First-principles data

* SnSbSe3 (#160): r2SCAN+rVV10 bulk elastic modulus 39 GPa
* CuMgInTe3 (I-42d): r2SCAN+rVV10 bulk elastic modulus 47 GPa
* gamma-V2Cu2O7: r2SCAN+U bulk elastic modulus 82 GPa; vs measured: bulk modulus = 67 GPa (give or take 8, at room temperature, by x-ray diffraction under pressure, on a single crystal)
* Ti3ZrCa4Ge4O20 (#2): r²SCAN bulk elastic modulus 116 GPa
* Si3As4 (#215): r2SCAN+rVV10 bulk elastic modulus 68 GPa
* ZnAuNa2 (#12): r²SCAN bulk elastic modulus 30 GPa
* InLaO3 (#185): r²SCAN bulk elastic modulus 140 GPa
* MgB2O4 (#60): r2SCAN+rVV10 bulk elastic modulus 80 GPa
* Zn2NBr (#33): r²SCAN bulk elastic modulus 50 GPa
* BaIn4Te7 (Pc): r2SCAN+rVV10 bulk elastic modulus 22 GPa
* IrCo3 (#221): r²SCAN bulk elastic modulus 226 GPa
* AcAsO (#17): r²SCAN bulk elastic modulus 60 GPa
* Ga2Sr3O6 (#36): r²SCAN bulk elastic modulus 48 GPa
* Ti6Sn2N (P-3m1): r²SCAN bulk elastic modulus 131 GPa
* Mg4TeSe3 (#31): r²SCAN bulk elastic modulus 46 GPa
* L12 Ir3Pa: r²SCAN bulk elastic modulus 275 GPa